Simulation summary

1. Co2MnSn (Fm-3m): r2SCAN+rVV10 magnetic moment 1.3 μB/atom [experimental value: saturation moment per atom 1.27 μB]
2. Ni2SiO4 (Fd-3m): PBE+D3 (remark: D3 may have made this false; in its own antiferromagnetic order) magnetic moment 0.0 μB/atom
3. iron thiophosphate (C2/m): PBE+D3 (remark: D3 may have made this false; in its own antiferromagnetic order) magnetic moment 0.0 μB/atom
4. tetragonal pentamolybdenum trisilicide: BLYP magnetic moment 0.0 μB/atom
5. TbIG garnet: vdW-DF2 (remark: 4f moments left out) magnetic moment 0.2 μB/atom [experimental value: saturation moment per atom 0.91 μB (garnet, saturation moment at 0 K)]
6. KYbSiS$_{4}$ (P2$_{1}$): PBE (remark: in its own antiferromagnetic order) magnetic moment 0.0 μB/atom
7. hausmannite (trimanganese tetroxide): revTPSS (remark: in its own antiferromagnetic order) magnetic moment 0.0 μB/atom [experimental value: saturation moment per atom 0.2643 μB (spinel, single crystal, magnetometry)]
8. iridium(IV) oxide (P4$_{2}$/mnm): MS2 magnetic moment 0.0 μB/atom
9. Cr$_{23}$C$_{6}$ (Fm-3m): r2SCAN+rVV10 magnetic moment 0.1 μB/atom
10. full-Heusler Co$_{2}$FeGa: optB86b-vdW magnetic moment 1.3 μB/atom [experimental value: saturation moment per atom 1.26 μB]
11. EuIn$_{2}$As$_{2}$ (P6$_{3}$/mmc): LDA magnetic moment 1.4 μB/atom [experimental value: saturation moment per atom 1.4 μB (hexagonal, single crystal, in a saturating field, 5 K, SQUID magnetisation)]
12. Lu (P63/mmc): rVV10 magnetic moment 0.0 μB/atom
13. CoPt3 (Pm-3m): PBE (remark: in its own antiferromagnetic order) magnetic moment 0.0 μB/atom [experimental value: saturation moment per atom 0.7 μB]
14. CeCo3B2 (P6/mmm): r2SCAN0 magnetic moment 0.0 μB/atom
15. LuFe$_{2}$O$_{4}$ (R-3m): vdW-DF-cx (remark: in its own antiferromagnetic order) magnetic moment 0.0 μB/atom [experimental value: net moment 0.414 μB/atom (a saturated moment, from the magnetisation)]
16. AlB2-type MnB2 (P6/mmm): r2SCAN0 (remark: in its own antiferromagnetic order) magnetic moment 0.0 μB/atom [experimental value: saturation moment per atom 0.19 μB (per Mn atom, corrected for Mn3B4 impurity)]
17. Cu2MnAl Heusler alloy (Fm-3m): BEEF-vdW magnetic moment 0.9 μB/atom [experimental value: saturation moment per atom 1.03 μB (Heusler, 0 K)]
18. EuMg$_{2}$Sb$_{2}$ (P-3m1): revPBE magnetic moment 1.4 μB/atom [experimental value: saturation moment per atom 1.4 μB (trigonal CaAl2Si2-type, single crystal, in a saturating field, 1.8 K, isothermal magnetization up to 5.5 T)]
19. yttrium chromate(V) (I4$_{1}$/amd): revTPSS magnetic moment 0.2 μB/atom
20. Mn3Ta2O8 (I41/a): r2SCANh (remark: in its own antiferromagnetic order) magnetic moment 0.0 μB/atom
21. BaFe$_{2}$Se$_{3}$ (Pnma): PBE (remark: in its own antiferromagnetic order) magnetic moment 0.0 μB/atom
22. hexagonal Pd2Ge (P-62m): HSE06 magnetic moment 0.0 μB/atom
23. ZrIr (Pm-3m): MS2 magnetic moment 0.0 μB/atom
24. Eu$_{3}$Sb$_{4}$S$_{9}$ (Pnma): PBEsol magnetic moment 1.3 μB/atom
25. LaV2Al20 (Fd-3m): rVV10 magnetic moment 0.0 μB/atom
26. AlB2-type VB2 (P6/mmm): r²SCAN magnetic moment 0.0 μB/atom
27. gaspéite (nickelous carbonate): optB86b-vdW (remark: in its own antiferromagnetic order) magnetic moment 0.0 μB/atom
28. TlCr$_{5}$Se$_{8}$ (C2/m): r2SCAN+rVV10 magnetic moment 1.1 μB/atom
29. Nb (Im-3m): LDA magnetic moment 0.0 μB/atom
30. La3Se4 (I-43d): r2SCAN0 magnetic moment 0.0 μB/atom
31. chalcopyrite AgFeSe2 (I-42d): optB88-vdW (remark: in its own antiferromagnetic order) magnetic moment 0.0 μB/atom
32. TiNiSb (F-43m): PBE magnetic moment 0.0 μB/atom